CsAu(IO3)4 (C2): calculated and measured properties

### Band gap
| source | value | notes |
|---|---|---|
| DFT-HSE06 | 3.70 eV | calculated |
| DD-r2SCANH with spin-orbit coupling | 4.46 eV | calculated |
| DFT-r2SCAN | 2.59 eV | calculated |
| DFT-PBEsol | 2.28 eV | calculated |
| experiment | 2.6 eV | - |

### Volume
| source | value | notes |
|---|---|---|
| DFT-PBEsol | 17.03 Å³/atom | calculated |
| DFT-r2SCAN | 17.6 Å³/atom | calculated |
| experiment | 17.16 Å³/atom | 293 K, diffraction |